First-principles data

SiGe (space group P-6m2), +1.6% biaxial strain in the (10-10) plane by LDA (remark: without LO-TO splitting) -> highest optical phonon frequency at Γ 483 1/cm [experiment: Si0.5Ge0.5 (diamond-type random alloy, Fd-3m): highest zone-centre phonon 490 cm⁻¹ (film, 300 K, Raman scattering)]
SnPbTi2O6 (space group No. 148) by GGA-PBE (remark: doubtful) -> average electron effective mass 2.23 m_e
PtSn4Se10 (space group No. 164), +3% uniaxial strain along [11-20] by rev-vdW-DF2 -> volume per atom 25.0 Å3/atom
Ta2Nb3P5 (space group R-3m) by GGA-PBE (remark: doubtful) -> density of states N(E) averaged over approximately EF ± 0.2 eV 0.689 states/eV per atom
Zn3STe2 (space group I4/mmm) by PET-OMAD-S (machine-learned potential) -> formation energy from the elements -0.25 eV/atom
ordered AlSe0.5S0.5 (space group No. 187), +1.6% biaxial strain in the (0001) plane by PBE+D3(BJ) -> lowest optical phonon frequency at Γ (imaginary shown as negative) 25.92 1/cm, ε∞ (isotropic average) 6.261
Fe2Co3Ni3 (space group P4mm), +1.5% biaxial strain in the (110) plane by EAM (force field) -> volume per atom 11.4 Å3/atom
Cu2CdSnO4 (space group C2/m), -3.6% biaxial strain in the (100) plane, other dimensions held by GGA-PBEsol -> mean in-plane stress (negative in compression) -9.739 GPa